Simulation summary

| Formula | Space group | System | Theory | Remark | Result | measured |
|---|---|---|---|---|---|---|
| IrNiRhAl4 | Amm2 | - | DFT (PBEsol) | - | theoretical E_gap 0.00 eV | - |
| BaV2P4O14 | P-1 | F substituting for O (site 5 of 7), 1 in 28 | HSE06 hybrid DFT | - | theoretical energy of the lowest unoccupied state relative to the highest occupied state 0.155 eV; net magnetic moment of the simulation cell (spin only) 9 μB; maximum local spin moment 2.154 μB | - |
| La3Pd4Ge4 | C2/m | arsenic incorporated on the germanium sublattice (5-fold site), 1/12 substitution | DFT (PBEsol) | - | density of states N(E) averaged over approximately E_F ± 0.4 eV 0.660 states/eV per atom | - |
| Y2ScN3 | Immm | (010) face, t_film = 7.1 Å | HSE06 hybrid DFT | - | ⟨d_NN⟩ 2.306 Å; slab thickness between the outermost nuclei 4.709 Å; shortest interatomic distance 2.242 Å | - |
| ZrSn3S5Se3 | P3m1 | nitrogen incorporated on the sulfur sublattice (site 3 of 5), 1/15 substitution | optB86b-vdW | doubtful: it includes the strain energy of another functional's geometry | substitutional energy 1.70 eV | - |
| γ-Sr2GeSe4 | - | arsenic incorporated on the selenium sublattice (3-fold site), 1/16 substitution | mBEEF | - | net magnetic moment of the simulation cell (spin only) 1 μB; maximum local spin moment 0.356 μB | - |
| Sr2CuGe2 | C2/m | (010) surface, 8.7 Å film | r2SCAN meta-GGA | - | work function Φ 2.79 eV | - |
| Ti3Cu4 | I4/mmm | - | HSE06 hybrid DFT | - | density of states N(E) averaged over approximately E_F ± 0.4 eV 0.314 states/eV per atom; spin polarisation near the Fermi level -5.75 %; maximum local spin moment 0.530 μB | ordered moment = 0.17 μB (single crystal, for Ti, 5 K, single-crystal neutron diffraction) |
| AmP | Fm-3m | (001) surface, 14.0 Å film | MS-B86bl | - | density of states N(E) averaged over approximately E_F ± 0.2 eV 1.609 states/eV per atom; spin polarisation near the Fermi level 99.95 %; maximum local spin moment 6.213 μB | - |
| FeCoHfSi2 | I-4m2 | (100) face, t_film = 3.8 Å | r2SCAN meta-GGA | - | work function Φ 4.23 eV | - |
| K4H3F | I4/mmm | neutral potassium-site vacancy (next to 2 F and 4 H), 32-atom host supercell | r2SCAN meta-GGA | - | theoretical widest band gap in the vicinity of the Fermi level 4.064 eV; theoretical energy of the lowest unoccupied state relative to the highest occupied state 0.000 eV | - |
| Sr5SSe4 | I4/mmm | - | r2SCAN meta-GGA | - | V/N 30.2 A^3/atom | - |
| Sc3AuAl2 | P4/mmm | - | PET-OMat-S (machine-learned potential) | - | V/N 19.5 A^3/atom | - |
| MgMn5O8 | I-4m2 | Fe substituting for Mn (site 1 of 2), 1 in 10 | r2SCAN meta-GGA | not the ground state | substitutional energy 1.52 eV | - |
| CeCu2Si2 | I4/mmm | (100) face, t_film = 4.0 Å | MS-PBEl | doubtful: it includes the strain energy of another functional's geometry | surface energy per unit area 1.64 J/m² | - |
| Ta15BiGa8C8 | P3m1 | - | TM | - | density of states N(E) averaged over approximately E_F ± 0.4 eV 0.355 states/eV per atom | - |
| δ-Sb2Te | - | beryllium incorporated on the antimony sublattice (site 1 of 3), 1/24 substitution | MACE-MPA-0 (machine-learned potential) | doubtful: it includes the strain energy of another functional's geometry | substitutional energy 1.28 eV | - |
| Cs4In2SeCl9 | I4/mmm | middle pair | AM05 | - | net magnetic moment of the simulation cell (spin only) 2 μB; maximum local spin moment 0.471 μB | - |
| AgInTeSe | P21 | - | MS0 | doubtful: it includes the strain energy of another functional's geometry | mixing enthalpy with respect to P21 AgInTe2 and P21 AgInSe2 10.30 meV per atom | - |
| Al2SnI2Br4 | P1 | - | r2SCAN+D3(BJ) | - | theoretical E_gap 2.55 eV | - |
| Pt2Ni8Ga | C2/m | - | DFT (PBEsol) | - | compression modulus 229 GPa | - |
| Sc3CuCd3Si2 | P-62m | - | r2SCAN meta-GGA | - | optical reflectivity at a wavelength of 589 nm 51.67 %; real part of the complex refractive index at 589 nm 3.991; absorption index k at 589 nm 2.849; real part of the complex refractive index at 193 nm 1.037; absorption index k at 193 nm 2.270 | - |
| La2Au4AgGe3 | P-4m2 | neutral germanium-site vacancy (5-fold site), 30-atom host supercell | HSE06 hybrid DFT | - | density of states N(E) averaged over approximately E_F ± 0.4 eV 0.359 states/eV per atom | - |
| YPdTl | P31m | neutral palladium-site vacancy (next to 3 Tl and 6 Y), 27-atom host supercell | r2SCAN meta-GGA | - | density of states N(E) averaged over approximately E_F ± 0.4 eV 0.595 states/eV per atom | - |